Computed values

trigonal In2Ga6TeSe7 (P3m1) by LDA → hole mass (harmonic mean over directions) 0.129 m_e
ZrMo2NbN4 (Cmmm), on the lattice of ZrTi2NbN4 by PBEsol → mean distance to the nearest neighbour 2.158 Å, mean distance from the Mo site to its 6 nearest neighbours 2.175 Å
hexagonal Pt2Si (P63/mmc), at 6 gigapascals by MACE-MPA-0 (machine-learned potential) (remark: doubtful: it relaxed to a cell whose proportions differ from the given one's by over 8%) → volume 14.5 Å³ per atom [measured: Pt2Si (I4/mmm) at ambient pressure: volume = 15.49 Å³/atom (diffraction)]
trigonal Pb6S3SeTe2 (P3m1) by PBEsol → theoretical band gap 0.78 eV
hexagonal W3HfS8 (P-6m2), with the lattice vectors of W3VS8 by PBE → density of states within about 0.4 eV of the Fermi level 0.117 states/eV per atom
tetragonal TlRbPb2I6 (P4/mmm) by PET-MAD-S 1.6 (machine-learned potential) → volume 49.8 Å³ per atom
orthorhombic SnGeSi2O8 (Cmm2) by RPBE → volume 9.8 Å³ per atom
trigonal In2Ga4As5Sb (P3m1), [11-20] axis strained uniaxially by +1% by r²SCAN → energy relative to the unstrained cell 0.687 meV/atom, uniaxial stress, positive in tension 0.904 GPa
orthorhombic K2S3 (Cmc21) by PBE (remark: without LO-TO splitting) → top optical phonon 447 cm⁻¹
tetragonal HfO2, under biaxial strain of +2% in the (001) plane by PBE (remark: without LO-TO splitting) → top optical phonon 623 cm⁻¹ [measured: unstrained HfO2 (monoclinic, P21/c): highest zone-centre phonon = 774 cm⁻¹ (highest Raman-active mode, Raman spectroscopy)]
hexagonal Laves phase TiFe2, +3.6% strain along [0001], no Poisson relaxation by r²SCAN (remark: doubtful) → density of states within about 0.4 eV of the Fermi level 0.645 states/eV per atom, spin polarisation near the Fermi level -13.32 %, largest spin moment on one atom 2.504 μB [measured: TiFe2 (P63/mmc): ordered moment = 1.4 μB (for Fe, the largest, on the 6h site, at 4 K)]
cubic Ni3Ga (Pm-3m) by AM05 → net moment 0.19 μB per atom [measured: Ni3Ga (Pm-3m): saturation moment per atom = 0.029 μB (doped with 0.1 at.% Fe; printed per Fe atom, magnetization)]
rhombohedral Ba2LaSbO6 (R-3), under biaxial strain of -2% in the (0001) plane by r²SCAN (remark: doubtful) → mean electron mass 0.68 electron masses
zincblende GaP (F-43m) by PBE → static permittivity 12.9 [measured: static permittivity = 11.1 (zincblende, 298 K)]
MnP-type NiSi by PBE → density of states within about 0.2 eV of the Fermi level 0.247 states/eV per atom
SnCdSSe, sheet, +0.8% biaxial strain in its plane by PBEsol → ionization potential 4.46 eV